Computed values

rhombohedral In2Al2P3As (No. 160), S_As center (next to 3 Al and 1 In), 1 in 6 | HSE06 | calculated largest eigenvalue gap in the neighborhood of the Fermi level: 1.133 eV | calculated HOMO-LUMO energy gap ΔEHL: 0.000 eV | maximum local spin moment: 0.043 Bohr magnetons
monoclinic Mg3Cd3SSe5 (No. 8), Ga_Cd center (site 2 of 3), 1 in 9 | HSE06 | calculated largest eigenvalue gap in the neighborhood of the Fermi level: 2.237 eV | calculated HOMO-LUMO energy gap ΔEHL: 0.000 eV
zircon-type LuVO4 (I41/amd), Na substituting for Lu, 1 in 6 | DD-RSH-CAM | calculated largest eigenvalue gap in the neighborhood of the Fermi level: 2.924 eV | calculated HOMO-LUMO energy gap ΔEHL: 2.444 eV | total magnetization of the cell: 2 Bohr magnetons | maximum local spin moment: 0.573 Bohr magnetons [lab value: undoped LuVO4 (I41/amd): band gap 3.8 eV (single crystal)]
triclinic Li2AgMnCl6 (No. 1), neutral V_Li center (site 2 of 2), 30-atom cell | HSE12 | calculated largest eigenvalue gap in the neighborhood of the Fermi level: 1.796 eV | calculated HOMO-LUMO energy gap ΔEHL: 0.655 eV | total magnetization of the cell: 11 Bohr magnetons | maximum local spin moment: 3.934 Bohr magnetons
Ba2SiSe5 (Cm), neutral Se vacancy (site 3 of 4), 32-atom cell | HSE06 | calculated largest eigenvalue gap in the neighborhood of the Fermi level: 2.040 eV | calculated HOMO-LUMO energy gap ΔEHL: 2.040 eV
ilmenite-type zinc metatitanate (No. 148), Pb_Ti center, 1 in 8 | HSE06 | calculated largest eigenvalue gap in the neighborhood of the Fermi level: 4.229 eV | calculated HOMO-LUMO energy gap ΔEHL: 4.229 eV [lab value: undoped ZnTiO3 (R-3): band gap 3.1 eV]
orthorhombic indium sulfide (In2S3) (No. 55), P_S center (site 2 of 3), 1 in 24 | HSEsol | calculated largest eigenvalue gap in the neighborhood of the Fermi level: 1.093 eV | calculated HOMO-LUMO energy gap ΔEHL: 1.093 eV | total magnetization of the cell: 1 Bohr magnetons | maximum local spin moment: 0.453 Bohr magnetons [lab value: undoped In2S3 (β, I41/amd): band gap 2.1 eV (indirect)]
stibnite antimony trisulfide, Pt_Sb center (3-fold site), 1 in 16 | HSE06 | calculated largest eigenvalue gap in the neighborhood of the Fermi level: 1.439 eV | calculated HOMO-LUMO energy gap ΔEHL: 0.000 eV [lab value: undoped Sb2S3 (antimonite, Pnma): band gap 1.7 eV]
tetragonal GaAl2P2Sb (No. 119), Hg_Ga center, 1 in 5 | r²SCAN | calculated largest eigenvalue gap in the neighborhood of the Fermi level: 1.356 eV | calculated HOMO-LUMO energy gap ΔEHL: 0.000 eV
monoclinic Y3Sc4AlN8 (No. 3) | GW (G0W0@r2SCAN) | calculated largest eigenvalue gap in the neighborhood of the Fermi level: 0.796 eV | calculated HOMO-LUMO energy gap ΔEHL: 0.796 eV
orthorhombic CsRbHgSn (No. 38), neutral Cs_Rb center, 32-atom cell | HSE06 | calculated largest eigenvalue gap in the neighborhood of the Fermi level: 0.694 eV | calculated HOMO-LUMO energy gap ΔEHL: 0.694 eV
rutile germanium dioxide, vanadium incorporated on the germanium sublattice, 1 in 8 | LDA+U | calculated largest eigenvalue gap in the neighborhood of the Fermi level: 1.699 eV | calculated HOMO-LUMO energy gap ΔEHL: 1.699 eV [lab value: undoped GeO2 (rutile, P42/mnm): band gap 4.6 eV (single crystal, spectroscopic ellipsometry)]